Task: estimate the HSE06@PBE result for MgCd2ZnS4 (#6) (+2.4% biaxial strain in the (001) plane).
Answer: computed band gap 2.53 eV

Q: What does DFT-HSE06 give for AuInAsCl (#160)?
A: The computed band gap is 0.92 eV.

Q: What does DFT-PBE give for SrBaHf2O6 (Fm-3m)?
A: The computed band gap is 3.72 eV.

Task: estimate the HSE03 result for a 2D form of ordered GeS0.5Se0.5.
Answer: computed band gap 1.74 eV

Q: What does DFT-r2SCAN give for RuIrSi4 (P4/mmm) (+2% biaxial strain in the (110) plane)?
A: The computed band gap is 0.00 eV.

Q: What does DFT-PBEsol give for LiLaIn6 (#123) (+3% uniaxial strain along [110])?
A: The computed band gap is 0.00 eV.

Q: What does DFT-PBE give for Nb3TaC3Si (#156) (on the lattice of Nb3VC3Si)?
A: The computed band gap is 0.00 eV.

Task: estimate the DFT-PBE result for LaTiFe4Si4 (#12).
Answer: computed band gap 0.00 eV

Task: estimate the DFT-PBE result for SnF2 (P41212) (+2% biaxial strain in the (110) plane, other dimensions held).
Answer: computed band gap 3.29 eV

Task: estimate the PBEsol+D3(BJ) result for MgZn2Te3 (Cm) (+2% uniaxial strain along [100]).
Answer: computed band gap 1.18 eV

Task: estimate the DFT-PBEsol result for CSi5N8 (#82) (-1.5% uniaxial strain along [001], other dimensions held).
Answer: computed band gap 2.18 eV

Q: What does DFT-PBE give for ScTaO4 (#36) (+3% uniaxial strain along [010], other dimensions held)?
A: The computed band gap is 3.32 eV.

Q: What does DFT-PBE give for Sr2AlNbO6 (P4/mmm) (+1.6% biaxial strain in the (001) plane, other dimensions held)?
A: The computed band gap is 0.62 eV.

Task: estimate the SCAN result for Sn2Si3CGe4 (#44) (+1% biaxial strain in the (001) plane).
Answer: computed band gap 0.00 eV

Task: estimate the DFT-PBEsol result for CuGa5Te8 (#111).
Answer: computed band gap 0.19 eV

Task: estimate the DFT-PBEsol result for Ba2TiPbO6 (Amm2) (+2.4% biaxial strain in the (100) plane).
Answer: computed band gap 0.84 eV

Task: estimate the HSE06@PBE result for LiBiWO6 (#74).
Answer: computed band gap 2.80 eV

Q: What does DFT-HSE06 give for SnZrO3 (Pm-3m) (at 5 GPa)?
A: The computed band gap is 2.63 eV.

Task: estimate the DFT (LDA) result for 3C-SiC (#216).
Answer: computed band gap 1.32 eV
In the lab, it shows a band gap of 2.2 eV (3C, bulk).

Task: estimate the vdW-DF result for TaWSe4 (#12).
Answer: computed band gap 0.00 eV

Q: What does DFT-r2SCAN give for LiTaO3 (#167) (+2% uniaxial strain along [0001])?
A: The computed band gap is 3.72 eV.
In experiments on unstrained LiTaO3 (R3c), the band gap is 4.53 eV (powder, diffuse reflectance).

Q: What does MS2 give for galena (PbS)?
A: The computed band gap is 0.44 eV.
Experiment gives it a band gap of 0.41 eV (bulk).

Q: What does DFT-PBE give for WMo3O12 (Pm) (-0.5% biaxial strain in the (001) plane)?
A: The computed band gap is 1.16 eV.

Q: What does PBE0 give for ordered Sn0.25Ge0.75 (#186)?
A: The computed band gap is 0.00 eV.

Q: What does DFT-r2SCAN give for TaNb2WRu2 (#99) (+1.5% biaxial strain in the (110) plane, other dimensions held)?
A: The computed band gap is 0.00 eV.

Q: What does HSEsol give for Y2ScAlO6 (#187) (+1% biaxial strain in the (0001) plane)?
A: The computed band gap is 4.85 eV.

Q: What does DFT-r2SCAN give for AlAgSTe (#25)?
A: The computed band gap is 0.32 eV.

Q: What does HSE06@PBE give for CdGe2SiS5 (#8) (on the lattice of PbGe2SiS5)?
A: The computed band gap is 1.11 eV.

Task: estimate the PBE0@PBE result for CsRbBi2F8 (#10) (+1% biaxial strain in the (010) plane) (remark: doubtful: the k-points may have missed a band edge, or a crossing of bands).
Answer: computed band gap 6.80 eV

Q: What does DFT-PBEsol give for ordered CdS0.5Te0.5 (#156) (remark: doubtful: the gap is so narrow that the bands may be crossed or inverted)?
A: The computed band gap is 0.02 eV.

Q: What does HSE03 give for In5AlP5As (#156) (+2.4% uniaxial strain along [1-100])?
A: The computed band gap is 1.01 eV.

Q: What does HSE06@PBE give for ordered InP0.75As0.25 (#8)?
A: The computed band gap is 1.02 eV.